Simulation summary

According to r²SCAN, SrCu2O2 in I4_1/amd has a length of lattice vector a of 5.457 angstrom, a unit-cell parameter c of 9.843 angstrom, a mass per unit volume of 5.590 g/cm^3, an average nearest-neighbor distance of 1.964 angstrom, a shortest bond length from O to its first coordination sphere of 1.841 angstrom and a d_max from O to its first coordination shell of 1.841 angstrom. In the lab, it shows a = 5.48 Å (single crystal, X-ray diffraction) and a density of 5.51 g/cm³ (single crystal, direct density measurement).

According to BLYP, Pt2Al3 in P-3m1 has a formation energy of -1.14 eV/atom. In the lab, it shows a formation enthalpy of -475 kJ/mol (quoted from the de Boer and Pretorius compilations).

At the r²SCAN level, NiVO4 in Imma (-1.2% biaxial strain in the (001) plane) shows a length of lattice vector a of 5.632 angstrom, a b-axis lattice constant of 6.046 angstrom, a unit-cell parameter c of 6.757 angstrom, a mass per unit volume of 5.013 g/cm^3, an average nearest-neighbor distance of 1.771 angstrom and a shortest bond length from Ni to its first coordination sphere of 1.848 angstrom.

According to PBEsol+SOC, FeI3 in P-31m has a highest spin moment of any atom of 3.456 μ_B and a max. abs. orbital moment on a single atom of 0.150 μ_B.

According to r²SCAN+D3(BJ), SiNH6F in R3m (at 2 GPa) has an onset energy of strong light absorption (abs. coeff. 10/μm) of 7.101 eV, a R at 589 nm of 5.573 %, a RI at 589 nm of 1.618, an extinction coefficient k at 589 nm of 0.000, a RI at 193 nm of 1.958 and an extinction coefficient k at 193 nm of 0.020.

At the MS1 level, Ta2V2Si4As3P in I4mm shows an electronic density of states near the Fermi level (within about 0.4 eV) of 0.226 states/eV per atom.

According to PET-OMat-S (machine-learned potential), URuGa5 in P4/mmm (remark: not the ground state) has a softest optical mode frequency at q = 0 (negative if unstable) of 92.04 cm⁻¹.

According to r²SCAN, Pd6NiAu in P4/mmm (no spin) (remark: doubtful) has a total energy relative to the FM-initialised calculation of 309.0 meV per Ni atom.

According to HSE, Sr2IrPt3In4 in P-4m2 (at 6 GPa) has an atomic volume of 21.6 A^3/atom.

At the r²SCAN+rVV10 level, Y2FeMoCSi2 in Cm shows a formation energy of -0.61 eV/atom.

According to HSE06+D3, CO in Pnma (at 0.5 GPa) has a length of lattice vector a of 7.416 angstrom, a b-axis lattice constant of 5.580 angstrom, a unit-cell parameter c of 3.814 angstrom, a mass per unit volume of 1.179 g/cm^3 and an average nearest-neighbor distance of 1.131 angstrom. In experiments on CO (solid) at ambient pressure, the density is 0.929 g/cm³.

At the SevenNet-l3i5 (machine-learned potential) level, GdAu6Si2 in P4/mmm (remark: without LO-TO splitting) shows a highest optical phonon frequency at Γ of 429 cm⁻¹.

According to r²SCAN-L, Pb2Sn2MgTe5 in R3m has an orientationally averaged effective hole mass (harmonic average) of 0.127 m0.

At the SCC-DFTB+LJ (tight binding) level, C18H12N2S2 in C2 (remark: doubtful) shows a conduction-band effective mass of 7.35 m0.

According to GGA-PBEsol, Ni3Cu2Zn3 in Immm (+3% biaxial strain in the (001) plane) has an atomic volume of 12.0 A^3/atom.

At the r²SCAN level, MgHgZn2S4 in I-42m shows a conduction-band effective mass of 0.21 m0.

At the r²SCAN level, delafossite LaCuO2 (-0.8% biaxial strain in the (10-10) plane) shows a calculated Eg (direct) of 2.674 eV.

According to MACE-MPA-0 (machine-learned potential), Au3Ni5 in I-4m2 has a single-crystal elastic constant C44 of 73.99 GPa, a νH of 0.346, a polycrystalline longitudinal elastic wave velocity vl of 4.155 km/s, a polycrystalline transverse sound velocity of 2.016 km/s and a Debye characteristic temperature from elastic data of 282.7 K.

According to HSE, Sn4AtI7 in Cm (on the lattice of Pb4AtI7) has a calculated bandgap of 2.33 eV.

According to GGA-PBEsol, Ni2SiS4 in Fd-3m has an electronic density of states near the Fermi level (within about 0.4 eV) of 0.686 states/eV per atom.

According to rVV10, ErTeBr in Pmmn (on the lattice of ErSeBr) has a magnetic moment of 0.92 μB per atom.

According to r²SCAN+D3(BJ), C5H6O2 in P2_1/c (at 4.5 GPa) has an atomic volume of 7.1 A^3/atom. Experiment gives C5H6O2 (P21/c) at ambient pressure a volume of 9.14 Å³/atom (163 K, diffraction).

According to SevenNet-0 (machine-learned potential), Ni4CuSn in C2/m has a K0 of 173 GPa.

According to GGA-PBEsol, keatite (SiO2) in P4_32_12 (+0.75% uniaxial strain along [001]) (remark: doubtful) has an orientationally averaged effective hole mass (harmonic average) of 3.028 m0.